PdCl2 (Pnnm): theory against experiment

Volume
- calculated, PBEsol: 25.01 Å³/atom
- calculated, r2SCAN: 26 Å³/atom
- expt.: 23.33 Å³/atom (diffraction)

Density
- calculated, PBEsol: 3.924 g/cm³
- calculated, r2SCAN: 3.77 g/cm³
- expt.: 4 g/cm³ (orthorhombic, 291 K)

Formation energy
- calculated, r2SCAN: -0.632 eV/atom
- calculated, PBEsol: -0.491 eV/atom
- expt.: -163 kJ/mol, or -0.563 eV/atom (formation enthalpy, orthorhombic)
- expt.: -189.9 kJ/mol, or -0.6561 eV/atom (formation enthalpy, 298 K)
- expt.: -41.39 kcal/mol, or -0.5983 eV/atom (formation enthalpy, orthorhombic, 298 K)